Relaxed structures from a DFT study of interstitial N in NbO2 (I41/a)

They can include metastable forms and reference structures, such as a clean host or a free molecule. Learned potentials proposed many of the starting structures, and made any amorphous part.

A periodic cell (NNb32O64, charge -2, net moment 1 μB), relaxed in HSE06:
97
Lattice="-6.8629 -6.8629 -2.9952 -6.8629 6.8629 -2.9952 0 0 -11.981" pbc="T T T"
O -11.899 0.175 -16.428
O -6.957 -5.116 -15.003
Nb -8.711 -2.126 -14.959
O -10.603 -1.838 -14.952
O -9.873 1.649 -14.949
O -7.214 1.693 -14.738
Nb -8.564 -5.094 -13.697
O -8.39 -0.531 -13.69
Nb -5.144 4.982 -13.656
Nb -5.181 -1.609 -13.64
O -11.984 0.296 -13.515
O -5.196 0.287 -13.476
O -5.196 3.09 -13.458
O -8.502 3.812 -13.518
O -5.031 -3.66 -13.425
Nb -8.762 1.815 -13.404
O -8.603 -3.049 -13.257
Nb -12.051 -1.627 -13.3
Nb -5.267 -5.178 -12.149
Nb -1.869 -1.719 -12.106
O -7.134 -5.114 -12.018
O -10.535 -1.853 -11.96
O -6.563 -1.676 -11.966
O -3.798 -1.713 -11.982
Nb -8.592 -1.316 -11.98
N -9.703 0.565 -12.011
O -7.261 1.668 -11.993
O -3.335 1.708 -12.008
O -6.53 5.218 -12.007
Nb -11.562 1.623 -11.864
O -9.919 2.731 -11.917
Nb -8.465 5.215 -11.868
Nb -5.236 1.678 -11.798
O -1.708 -0.249 -10.555
O -5.083 -3.836 -10.515
O -8.577 -3.038 -10.504
O -5.24 0.184 -10.453
Nb -8.718 1.713 -10.529
O -5.281 3.221 -10.514
Nb -5.197 -1.905 -10.362
O -11.995 0.154 -10.415
O -8.404 3.732 -10.434
Nb -8.525 -4.942 -10.276
O -8.375 -0.367 -10.285
O -3.637 -1.6 -9.104
Nb -5.027 1.698 -9.118
O -6.994 -5.157 -8.959
O -10.628 -1.754 -9.006
O -6.658 -1.849 -8.984
O -10.04 1.684 -8.982
O -7.219 1.742 -9.011
O -3.162 1.763 -9.006
O -6.693 5.195 -8.913
Nb -8.722 -1.737 -8.797
Nb -5.115 -1.637 -7.701
O -1.707 -0.102 -7.571
Nb -8.597 1.92 -7.644
Nb -5.18 4.972 -7.634
O -8.606 -0.186 -7.516
O -11.952 0.336 -7.519
O -5.192 0.285 -7.494
O -8.597 3.799 -7.493
O -5.14 -3.674 -7.45
O -8.556 -3.253 -7.422
O -5.215 3.064 -7.445
Nb -11.985 -1.614 -7.302
Nb -5.289 -5.175 -6.17
Nb -8.388 -1.692 -6.206
Nb -1.846 -1.609 -6.19
O -7.237 1.67 -6.162
O -7.175 -5.165 -5.97
O -3.732 -1.752 -6.014
O -10.459 -1.698 -5.951
O -6.488 -1.746 -6.006
O -9.856 1.705 -5.956
O -3.225 1.727 -5.983
O -6.538 5.153 -5.991
Nb -11.839 1.684 -5.837
Nb -5.277 1.671 -5.753
Nb -8.449 5.149 -5.774
O -8.581 -3.077 -4.683
Nb -1.698 1.591 -4.657
O -5.042 -3.844 -4.548
O -8.472 -0.37 -4.478
O -1.727 -0.32 -4.458
O -5.124 0.068 -4.516
O -5.182 3.281 -4.531
O -8.497 3.585 -4.45
Nb -8.244 1.516 -4.447
Nb -8.594 -5.028 -4.281
Nb -5.113 -1.884 -4.321
Nb -5.152 1.687 -3.182
O -6.65 -1.951 -3.036
O -3.608 -1.779 -2.995
O -3.19 1.708 -3.008
O -6.647 5.208 -2.987
O -1.709 -0.192 -1.464

A periodic cell (NNb32O64, net moment 1 μB), relaxed in HSE06 with forces of up to 0.15 eV/Å left:
97
Lattice="-6.8629 -6.8629 -2.9952 -6.8629 6.8629 -2.9952 0 0 -11.981" pbc="T T T"
O -11.938 0.247 -16.392
O -9.818 1.576 -15.192
O -7.207 1.744 -15.032
O -7.029 -5.124 -14.941
O -10.63 -1.716 -14.944
Nb -8.707 -1.683 -14.783
Nb -5.14 -1.557 -13.662
Nb -5.138 4.991 -13.607
O -8.637 -0.123 -13.484
O -5.191 0.338 -13.52
O -5.179 3.095 -13.512
O -8.436 3.804 -13.51
O -5.18 -3.61 -13.372
O -8.576 -3.197 -13.425
O -12.047 0.388 -13.377
Nb -9.016 2.01 -13.442
Nb -12.006 -1.608 -13.272
Nb -1.837 -1.685 -12.167
Nb -8.418 -1.637 -12.154
O -7.193 -5.32 -12.141
Nb -5.105 -5.08 -12.047
O -6.51 -1.689 -11.977
O -3.749 -1.716 -12.01
O -7.27 1.748 -12.004
O -3.284 1.733 -11.996
O -6.478 5.18 -11.958
O -10.487 -1.609 -11.924
O -9.949 1.632 -11.768
Nb -5.354 1.675 -11.802
Nb -8.421 5.201 -11.799
Nb -1.74 1.563 -10.656
Nb -8.175 -4.86 -10.519
N -4.043 -3.998 -10.539
O -6.257 -3.933 -10.528
O -8.67 -3.02 -10.489
O -8.507 -0.315 -10.461
O -1.752 -0.338 -10.494
O -5.117 0.125 -10.467
O -12.037 0.461 -10.467
O -5.143 3.222 -10.474
O -8.505 3.655 -10.501
Nb -5.117 -2.114 -10.361
Nb -8.531 1.594 -10.253
Nb -4.935 1.64 -9.168
Nb -5.141 -4.859 -9.041
O -6.676 -1.745 -8.962
O -3.562 -1.745 -9.004
O -10.632 -1.596 -8.972
O -2.992 1.758 -8.955
O -10.052 1.719 -8.949
O -6.97 1.733 -8.926
O -6.649 5.202 -8.892
O -7.317 -5.195 -8.828
Nb -8.688 -1.664 -8.818
Nb -5.111 -1.712 -7.711
Nb -8.52 1.886 -7.664
Nb -5.117 4.985 -7.61
O -8.675 -3.242 -7.485
O -1.628 -0.151 -7.485
O -5.059 0.241 -7.526
O -11.993 0.38 -7.452
O -5.063 3.129 -7.484
O -8.529 3.793 -7.459
O -5.162 -3.792 -7.359
O -8.542 -0.168 -7.408
Nb -11.99 -1.655 -7.277
Nb -8.404 -1.731 -6.161
Nb -1.833 -1.681 -6.172
O -2.98 1.744 -6.221
Nb -5.374 -5.275 -5.983
O -7.271 -5.15 -5.983
O -6.496 -1.798 -6.045
O -3.741 -1.777 -6.023
O -7.079 1.72 -6.02
O -6.489 5.246 -6.005
O -10.474 -1.667 -5.932
O -9.889 1.748 -5.947
Nb -4.956 1.672 -5.826
Nb -8.419 5.168 -5.82
Nb -11.819 1.74 -5.746
O -5.147 0.086 -4.56
Nb -8.295 1.535 -4.555
O -5.109 3.295 -4.577
O -5.128 -3.827 -4.515
O -8.589 -3.076 -4.504
O -8.465 -0.369 -4.517
O -1.829 -0.294 -4.474
Nb -2.095 1.586 -4.489
O -8.511 3.65 -4.506
Nb -5.136 -1.865 -4.329
Nb -8.583 -4.971 -4.247
Nb -5.042 1.701 -3.242
O -6.668 -1.781 -3.024
O -3.61 -1.754 -3.016
O -6.647 5.243 -2.94
O -3.119 1.725 -2.811
O -1.701 -0.158 -1.536

A periodic cell (NNb32O64, charge +2, net moment 1 μB), relaxed in HSE06:
97
Lattice="-6.8629 -6.8629 -2.9952 -6.8629 6.8629 -2.9952 0 0 -11.981" pbc="T T T"
Nb -12.002 -1.488 -16.617
O -12.004 0.393 -16.469
Nb -8.741 -1.898 -14.976
O -10.667 -1.774 -14.966
O -10.091 1.71 -14.967
O -7.048 -5.044 -14.928
O -7.08 1.696 -14.942
Nb -5.15 -1.873 -13.723
Nb -8.668 -4.991 -13.584
Nb -8.584 1.534 -13.632
O -8.605 -0.382 -13.459
O -12 0.162 -13.466
O -5.172 0.26 -13.545
O -5.158 3.082 -13.475
O -8.581 3.709 -13.505
O -5.136 -3.795 -13.266
O -8.628 -3.031 -13.303
Nb -8.492 5.165 -12.276
Nb -5.22 1.645 -12.248
Nb -1.895 -1.702 -12.102
Nb -11.823 1.695 -12.138
O -7.246 -5.151 -11.993
O -10.619 -1.676 -11.96
O -6.568 -1.657 -11.999
O -3.779 -1.658 -11.958
O -3.213 1.498 -12.02
O -9.898 1.724 -11.966
O -7.181 1.727 -11.985
O -6.558 5.1 -11.97
Nb -5.322 -5.163 -11.722
Nb -8.443 -1.675 -11.738
O -8.932 3.853 -10.765
O -4.747 2.997 -10.742
O -5.159 -3.611 -10.457
O -8.558 -3.093 -10.473
O -8.583 -0.285 -10.485
O -1.674 -0.231 -10.51
O -11.901 0.317 -10.457
O -5.268 0.454 -10.495
Nb -5.186 -1.513 -10.298
Nb -8.44 1.981 -10.345
Nb -5.289 4.871 -10.329
N -6.864 3.416 -9.627
Nb -5.415 2.12 -9.091
Nb -8.39 4.781 -9.085
O -7.09 -5.16 -9.02
O -10.634 -1.722 -8.996
O -3.639 -1.53 -9.023
O -9.961 1.677 -9.003
O -3.118 1.805 -8.977
O -6.645 -1.707 -8.938
Nb -8.685 -1.716 -8.794
O -7.237 1.209 -8.838
O -6.512 5.615 -8.807
Nb -5.061 -1.481 -7.579
Nb -8.609 1.833 -7.588
Nb -5.129 5.024 -7.557
O -5.15 -3.8 -7.491
O -8.603 -3.254 -7.469
O -1.648 -0.433 -7.505
O -11.998 0.419 -7.485
O -5.155 0.381 -7.499
O -8.727 -0.225 -7.408
Nb -1.775 1.506 -7.395
O -8.482 3.816 -7.359
Nb -12.007 -1.507 -7.293
O -5.219 3.061 -7.347
Nb -5.302 -5.175 -6.204
Nb -8.389 -1.742 -6.187
O -3.253 1.684 -6.056
O -7.181 -5.175 -6
O -3.658 -1.831 -6.019
O -6.489 -1.726 -5.97
O -7.23 1.678 -5.992
O -9.993 1.814 -5.984
O -6.471 5.202 -5.998
O -10.519 -1.721 -5.943
Nb -5.287 1.688 -5.773
Nb -8.451 5.19 -5.774
O -5.082 -3.845 -4.692
Nb -1.719 1.491 -4.709
O -8.629 -3.097 -4.641
O -8.604 -0.366 -4.48
O -1.703 -0.397 -4.502
O -5.155 0.171 -4.464
O -5.167 3.237 -4.507
O -8.514 3.661 -4.504
Nb -8.562 -5.017 -4.299
Nb -5.077 -1.876 -4.307
Nb -8.585 1.548 -4.307
Nb -4.959 1.716 -3.177
Nb -5.047 -4.804 -2.967
O -6.736 -1.846 -3.021
O -3.522 -1.711 -3.006
O -3.078 1.682 -2.968
O -6.642 5.158 -2.946
O -1.602 -0.184 -1.489

A periodic cell (NNb32O64, charge +3), relaxed in DD-RSH-CAM with forces of up to 0.13 eV/Å left:
97
Lattice="-6.8629 -6.8629 -2.9952 -6.8629 6.8629 -2.9952 0 0 -11.981" pbc="T T T"
Nb -12.052 -1.618 -16.66
O -12.105 0.358 -16.273
O -7.233 -5.265 -15.049
O -10.646 -1.73 -14.973
O -10.178 1.721 -14.978
O -7.128 1.729 -14.953
O -6.788 5.1 -14.918
Nb -8.75 -1.723 -14.803
Nb -8.648 1.889 -13.681
Nb -5.183 -1.985 -13.622
O -5.24 -3.858 -13.49
O -8.6 -3.269 -13.493
O -12.036 0.226 -13.466
O -8.728 3.781 -13.482
O -8.586 -0.21 -13.448
O -5.138 0.369 -13.386
O -5.157 3.08 -13.44
Nb -8.489 -1.754 -12.175
Nb -1.86 -1.743 -12.188
O -7.254 1.942 -12.172
Nb -11.783 1.763 -12.067
O -2.974 1.884 -12.121
O -7.308 -5.156 -11.992
O -6.539 -1.706 -11.982
O -3.852 -1.676 -11.993
O -9.859 1.673 -11.959
Nb -5.158 1.665 -12.04
O -10.528 -1.729 -11.921
O -6.564 5.088 -11.934
Nb -8.452 5.092 -11.821
Nb -5.383 -5.103 -11.7
O -4.059 0.545 -10.577
N -6.252 0.56 -10.581
O -5.165 -3.617 -10.464
O -8.57 -3.099 -10.485
Nb -5.185 -1.207 -10.458
O -8.676 -0.371 -10.474
O -1.666 -0.35 -10.482
Nb -8.156 1.445 -10.526
Nb -2.096 1.47 -10.467
O -8.545 3.594 -10.473
O -11.96 0.348 -10.446
O -5.126 3.056 -10.445
Nb -8.558 -4.998 -10.289
Nb -5.167 5.067 -10.293
Nb -11.78 1.766 -9.213
Nb -5.178 1.485 -9.064
O -7.036 -5.164 -8.976
O -6.568 -1.759 -8.977
O -3.782 -1.713 -8.965
O -9.883 1.71 -8.966
O -10.648 -1.752 -8.939
O -3.1 1.791 -8.863
O -6.674 5.163 -8.935
Nb -8.773 -1.744 -8.836
O -7.268 1.806 -8.819
Nb -5.189 -1.516 -7.654
O -12.038 0.405 -7.675
Nb -5.179 4.948 -7.612
O -5.106 -3.682 -7.489
O -8.556 -0.198 -7.549
O -1.751 -0.225 -7.537
O -5.201 3.072 -7.524
O -8.659 3.75 -7.502
O -8.57 -3.243 -7.443
O -5.187 0.418 -7.366
Nb -8.659 1.875 -7.292
Nb -12.056 -1.56 -7.239
Nb -8.492 -1.695 -6.174
Nb -1.88 -1.736 -6.182
O -7.125 -5.119 -6.024
O -6.515 -1.7 -6.047
O -3.805 -1.714 -6.036
Nb -12.158 1.348 -5.965
O -10.121 1.631 -6.037
O -7.216 1.752 -6.004
O -3.239 1.752 -6.017
O -6.564 5.151 -5.991
O -10.462 -1.685 -5.938
Nb -8.465 5.169 -5.839
Nb -5.207 1.748 -5.724
Nb -8.442 -4.961 -4.68
Nb -1.688 1.569 -4.669
O -8.674 3.601 -4.607
O -5.167 -3.847 -4.536
O -8.488 -3.083 -4.496
O -8.598 -0.313 -4.521
O -1.758 -0.323 -4.478
O -5.165 0.221 -4.454
O -5.177 3.251 -4.395
Nb -5.184 -1.914 -4.335
Nb -8.663 1.574 -4.34
Nb -5.081 1.737 -3.098
O -6.652 -1.685 -3.02
O -3.71 -1.719 -3.018
O -3.07 1.737 -2.95
O -1.764 -0.2 -1.508

A periodic cell (NNb32O64, charge +1), relaxed in DD-RSH-CAM with forces of up to 0.11 eV/Å left:
97
Lattice="-6.8629 -6.8629 -2.9952 -6.8629 6.8629 -2.9952 0 0 -11.981" pbc="T T T"
O -11.946 0.257 -16.379
O -9.828 1.597 -15.155
O -7.214 1.743 -15.048
O -7.029 -5.124 -14.944
O -10.624 -1.714 -14.943
Nb -8.705 -1.683 -14.78
Nb -5.142 -1.557 -13.664
Nb -5.135 4.993 -13.603
O -8.626 -0.132 -13.483
O -5.186 0.33 -13.52
O -5.18 3.106 -13.519
O -8.451 3.811 -13.493
O -5.16 -3.624 -13.37
O -8.572 -3.187 -13.421
O -12.044 0.374 -13.371
Nb -8.998 2.009 -13.428
Nb -11.999 -1.652 -13.266
Nb -1.828 -1.682 -12.173
Nb -8.424 -1.635 -12.153
O -7.2 -5.293 -12.122
Nb -5.116 -5.086 -12.038
O -6.503 -1.714 -11.974
O -3.751 -1.72 -11.997
O -3.274 1.737 -11.998
O -7.265 1.753 -12.004
O -10.492 -1.611 -11.914
O -6.496 5.193 -11.946
O -9.932 1.609 -11.784
Nb -5.347 1.668 -11.814
Nb -8.415 5.203 -11.81
Nb -1.741 1.564 -10.653
Nb -8.197 -4.861 -10.519
N -4.039 -3.972 -10.492
O -6.24 -3.929 -10.49
O -8.648 -3.02 -10.485
O -8.497 -0.313 -10.452
O -1.751 -0.333 -10.495
O -5.121 0.143 -10.486
O -12.032 0.492 -10.465
O -5.147 3.219 -10.492
O -8.534 3.665 -10.517
Nb -5.112 -2.167 -10.428
Nb -8.525 1.587 -10.253
Nb -4.945 1.634 -9.177
Nb -5.135 -4.927 -9.053
O -6.594 -1.682 -8.978
O -3.642 -1.676 -8.994
O -10.608 -1.598 -8.972
O -10.039 1.726 -8.954
O -3.007 1.758 -8.964
O -7.33 -5.211 -8.856
O -6.973 1.742 -8.916
O -6.641 5.196 -8.894
Nb -8.691 -1.665 -8.815
Nb -5.115 -1.681 -7.681
Nb -8.523 1.894 -7.658
Nb -5.119 4.964 -7.602
O -8.642 -3.236 -7.493
O -1.644 -0.162 -7.49
O -5.07 0.246 -7.512
O -11.999 0.372 -7.475
O -5.064 3.126 -7.47
O -8.531 3.792 -7.462
O -5.173 -3.813 -7.427
O -8.531 -0.181 -7.416
Nb -11.992 -1.664 -7.278
Nb -8.411 -1.729 -6.155
Nb -1.831 -1.682 -6.175
O -2.984 1.748 -6.213
O -6.492 -1.807 -6.053
Nb -5.372 -5.26 -5.964
O -7.254 -5.152 -5.978
O -3.748 -1.789 -6.043
O -7.095 1.72 -5.997
O -6.494 5.239 -6.004
O -10.48 -1.673 -5.931
O -9.906 1.734 -5.95
Nb -11.827 1.735 -5.751
Nb -4.96 1.675 -5.814
Nb -8.423 5.169 -5.819
O -5.142 0.09 -4.564
O -5.098 3.294 -4.569
O -5.129 -3.818 -4.531
O -8.584 -3.077 -4.501
O -8.477 -0.359 -4.517
O -1.83 -0.292 -4.48
Nb -8.312 1.534 -4.547
Nb -2.084 1.58 -4.491
O -8.529 3.657 -4.506
Nb -5.136 -1.851 -4.331
Nb -8.581 -4.968 -4.25
Nb -5.034 1.702 -3.232
O -6.66 -1.781 -3.028
O -3.618 -1.757 -3.021
O -6.644 5.234 -2.937
O -3.108 1.731 -2.818
O -1.704 -0.165 -1.537

A periodic cell (NNb32O64, charge -1), relaxed in DD-RSH-CAM with forces of up to 0.19 eV/Å left:
97
Lattice="-6.8629 -6.8629 -2.9952 -6.8629 6.8629 -2.9952 0 0 -11.981" pbc="T T T"
O -11.946 0.249 -16.396
O -9.813 1.581 -15.207
O -7.188 1.731 -15.066
O -7.037 -5.124 -14.947
O -10.627 -1.712 -14.947
Nb -8.71 -1.676 -14.778
Nb -5.149 -1.556 -13.652
Nb -5.142 4.998 -13.609
O -8.658 -0.119 -13.479
O -5.189 0.333 -13.528
O -5.17 3.1 -13.521
O -8.435 3.779 -13.526
O -5.194 -3.62 -13.377
O -8.577 -3.188 -13.435
O -12.049 0.383 -13.38
Nb -9.052 2.011 -13.445
Nb -12.017 -1.588 -13.284
Nb -1.846 -1.697 -12.172
Nb -8.421 -1.638 -12.152
O -7.204 -5.317 -12.148
Nb -5.12 -5.081 -12.049
O -6.53 -1.673 -11.983
O -3.741 -1.71 -12.026
O -7.252 1.744 -11.978
O -3.273 1.727 -11.996
O -6.478 5.164 -11.968
O -10.5 -1.615 -11.925
O -9.95 1.674 -11.752
Nb -5.348 1.683 -11.8
Nb -8.434 5.196 -11.794
Nb -1.733 1.551 -10.656
N -4.056 -4.032 -10.568
Nb -8.161 -4.854 -10.523
O -6.264 -3.958 -10.534
O -8.673 -3.033 -10.509
O -8.524 -0.309 -10.455
O -1.734 -0.343 -10.512
O -12.038 0.466 -10.453
O -5.138 3.223 -10.464
O -8.486 3.66 -10.486
O -5.115 0.142 -10.448
Nb -5.118 -2.085 -10.304
Nb -8.531 1.594 -10.246
Nb -4.934 1.643 -9.163
Nb -5.146 -4.826 -9.025
O -6.714 -1.809 -8.981
O -3.518 -1.797 -9.039
O -10.631 -1.618 -8.986
O -2.989 1.756 -8.974
O -10.041 1.725 -8.943
O -6.975 1.735 -8.924
O -6.643 5.207 -8.878
O -7.322 -5.176 -8.823
Nb -8.67 -1.669 -8.81
Nb -5.105 -1.729 -7.732
Nb -8.518 1.887 -7.659
Nb -5.113 4.981 -7.605
O -8.69 -3.242 -7.466
O -1.612 -0.152 -7.485
O -5.052 0.246 -7.541
O -11.993 0.378 -7.465
O -5.068 3.126 -7.48
O -8.527 3.787 -7.451
O -8.546 -0.174 -7.41
O -5.161 -3.77 -7.313
Nb -11.981 -1.648 -7.289
Nb -8.403 -1.729 -6.158
Nb -1.829 -1.674 -6.168
O -2.974 1.743 -6.225
Nb -5.374 -5.261 -5.994
O -7.262 -5.146 -5.97
O -6.519 -1.776 -6.023
O -3.714 -1.754 -5.995
O -9.895 1.742 -5.955
O -7.081 1.713 -6.013
O -6.495 5.237 -6.002
O -10.483 -1.661 -5.93
Nb -11.816 1.737 -5.757
Nb -4.948 1.67 -5.823
Nb -8.424 5.17 -5.817
O -5.139 0.09 -4.556
Nb -8.298 1.528 -4.552
O -5.101 3.294 -4.576
O -5.129 -3.817 -4.501
O -8.592 -3.08 -4.494
O -8.477 -0.365 -4.517
O -1.821 -0.283 -4.457
Nb -2.084 1.59 -4.496
O -8.512 3.648 -4.515
Nb -8.584 -4.973 -4.253
Nb -5.136 -1.86 -4.33
Nb -5.027 1.703 -3.249
O -6.67 -1.764 -3.026
O -3.617 -1.749 -3.007
O -6.638 5.228 -2.953
O -3.111 1.718 -2.819
O -1.694 -0.166 -1.532

A periodic cell (NNb32O64, charge -3), relaxed in DD-RSH-CAM with forces of up to 0.11 eV/Å left:
97
Lattice="-6.8629 -6.8629 -2.9952 -6.8629 6.8629 -2.9952 0 0 -11.981" pbc="T T T"
O -11.918 0.179 -16.423
O -6.976 -5.118 -14.99
Nb -8.715 -2.118 -14.954
O -10.6 -1.828 -14.965
O -9.861 1.654 -14.924
O -7.231 1.692 -14.76
Nb -8.568 -5.102 -13.695
O -8.392 -0.545 -13.69
Nb -5.148 4.99 -13.656
Nb -5.183 -1.61 -13.642
O -11.978 0.296 -13.506
O -5.194 0.281 -13.49
O -5.193 3.101 -13.471
O -8.506 3.827 -13.506
O -5.053 -3.66 -13.42
Nb -8.767 1.812 -13.365
O -8.607 -3.046 -13.266
Nb -12.049 -1.624 -13.3
Nb -5.258 -5.175 -12.144
Nb -1.87 -1.725 -12.105
O -7.122 -5.117 -12.021
O -10.535 -1.841 -11.957
O -6.56 -1.663 -11.961
O -3.794 -1.721 -11.99
Nb -8.598 -1.305 -11.975
N -9.673 0.56 -12.001
O -7.237 1.666 -12.019
O -3.336 1.706 -12.024
O -6.535 5.214 -11.998
O -9.921 2.716 -11.925
Nb -8.471 5.212 -11.867
Nb -11.569 1.627 -11.833
Nb -5.239 1.681 -11.804
O -1.715 -0.258 -10.554
O -5.091 -3.825 -10.517
O -8.575 -3.044 -10.484
O -5.203 0.184 -10.469
Nb -8.678 1.729 -10.464
O -5.236 3.227 -10.528
Nb -5.196 -1.903 -10.364
O -11.985 0.141 -10.412
O -8.397 3.733 -10.432
Nb -8.531 -4.951 -10.273
O -8.369 -0.376 -10.273
O -3.637 -1.607 -9.103
Nb -5.022 1.698 -9.133
O -7.004 -5.157 -8.954
O -10.619 -1.753 -8.995
O -6.65 -1.836 -8.985
O -10.114 1.695 -8.977
O -7.118 1.745 -9.009
O -3.146 1.761 -8.985
O -6.687 5.184 -8.92
Nb -8.719 -1.735 -8.797
Nb -5.113 -1.637 -7.703
Nb -8.594 1.894 -7.736
O -1.695 -0.113 -7.559
Nb -5.177 4.977 -7.637
O -5.136 -3.66 -7.453
O -8.599 -0.184 -7.511
O -11.977 0.323 -7.512
O -5.176 0.279 -7.491
O -8.598 3.779 -7.498
O -8.553 -3.248 -7.424
O -5.195 3.075 -7.441
Nb -11.991 -1.612 -7.303
Nb -5.298 -5.175 -6.182
Nb -8.393 -1.692 -6.2
Nb -1.847 -1.621 -6.18
O -7.256 1.684 -6.157
O -7.192 -5.17 -5.96
O -10.469 -1.7 -5.953
O -6.5 -1.742 -6.013
O -3.728 -1.75 -6.011
O -3.22 1.723 -5.973
O -6.548 5.148 -5.993
O -9.888 1.702 -5.947
Nb -11.817 1.688 -5.844
Nb -5.29 1.677 -5.76
Nb -8.454 5.137 -5.784
O -8.58 -3.076 -4.673
Nb -1.701 1.59 -4.65
O -5.079 -3.827 -4.543
O -8.479 -0.364 -4.491
O -1.722 -0.324 -4.465
O -5.137 0.07 -4.527
Nb -8.237 1.523 -4.459
O -5.188 3.281 -4.536
O -8.51 3.588 -4.449
Nb -8.592 -5.037 -4.278
Nb -5.117 -1.88 -4.323
Nb -5.158 1.687 -3.194
O -6.65 -1.934 -3.038
O -3.616 -1.775 -2.999
O -3.192 1.706 -3.026
O -6.649 5.197 -2.987
O -1.718 -0.207 -1.467

A periodic cell (NNb32O64, charge -2, net moment 1 μB), relaxed in DD-RSH-CAM with forces of up to 0.13 eV/Å left:
97
Lattice="-6.8629 -6.8629 -2.9952 -6.8629 6.8629 -2.9952 0 0 -11.981" pbc="T T T"
O -11.903 0.182 -16.423
O -6.962 -5.119 -15.002
Nb -8.71 -2.123 -14.953
O -10.598 -1.837 -14.955
O -9.859 1.655 -14.945
O -7.216 1.695 -14.748
Nb -8.565 -5.107 -13.699
O -8.383 -0.551 -13.687
Nb -5.144 4.987 -13.654
Nb -5.179 -1.609 -13.637
O -11.982 0.294 -13.515
O -5.195 0.283 -13.477
O -5.193 3.097 -13.461
O -8.503 3.82 -13.516
O -5.036 -3.666 -13.424
Nb -8.745 1.832 -13.405
O -8.608 -3.054 -13.268
Nb -12.052 -1.629 -13.301
Nb -5.273 -5.176 -12.145
Nb -1.867 -1.718 -12.11
O -7.132 -5.117 -12.022
O -10.539 -1.847 -11.958
O -6.561 -1.675 -11.963
O -3.792 -1.715 -11.982
Nb -8.595 -1.325 -11.981
N -9.693 0.565 -12.03
O -7.257 1.678 -11.991
O -3.331 1.711 -12.012
O -6.536 5.215 -12.003
Nb -11.552 1.623 -11.868
O -9.927 2.726 -11.935
Nb -8.469 5.217 -11.867
Nb -5.231 1.683 -11.799
O -1.71 -0.252 -10.558
O -5.087 -3.83 -10.52
O -8.579 -3.049 -10.496
O -5.238 0.193 -10.457
Nb -8.73 1.716 -10.541
O -5.274 3.219 -10.515
Nb -5.196 -1.902 -10.362
O -11.984 0.162 -10.41
O -8.428 3.736 -10.439
Nb -8.531 -4.95 -10.272
O -8.394 -0.375 -10.292
O -3.642 -1.603 -9.102
Nb -5.026 1.699 -9.117
O -7.008 -5.157 -8.96
O -10.624 -1.757 -8.999
O -6.654 -1.842 -8.988
O -10.023 1.691 -8.96
O -7.24 1.745 -9
O -3.172 1.758 -9.016
O -6.69 5.186 -8.913
Nb -8.719 -1.741 -8.798
Nb -5.116 -1.639 -7.698
O -1.709 -0.106 -7.571
Nb -8.592 1.914 -7.629
Nb -5.181 4.98 -7.63
O -8.6 -0.198 -7.513
O -11.954 0.332 -7.516
O -5.193 0.281 -7.499
O -8.597 3.789 -7.491
O -5.134 -3.68 -7.445
O -8.556 -3.253 -7.416
O -5.211 3.071 -7.447
Nb -11.987 -1.617 -7.302
Nb -5.277 -5.173 -6.162
Nb -8.39 -1.698 -6.203
Nb -1.845 -1.611 -6.188
O -7.237 1.672 -6.154
O -7.16 -5.165 -5.974
O -10.467 -1.699 -5.95
O -6.492 -1.746 -6.009
O -3.728 -1.745 -6.012
O -9.861 1.704 -5.96
O -3.224 1.724 -5.978
O -6.543 5.153 -5.992
Nb -11.847 1.685 -5.838
Nb -5.271 1.674 -5.755
Nb -8.452 5.15 -5.779
O -8.577 -3.076 -4.671
Nb -1.695 1.593 -4.656
O -5.047 -3.839 -4.545
O -8.471 -0.364 -4.487
O -1.722 -0.316 -4.462
O -5.13 0.075 -4.518
O -5.183 3.276 -4.53
O -8.498 3.593 -4.456
Nb -8.26 1.516 -4.443
Nb -8.59 -5.034 -4.283
Nb -5.113 -1.876 -4.323
Nb -5.141 1.689 -3.179
O -6.641 -1.946 -3.036
O -3.613 -1.776 -3
O -3.191 1.707 -3.006
O -6.644 5.204 -2.984
O -1.708 -0.196 -1.466
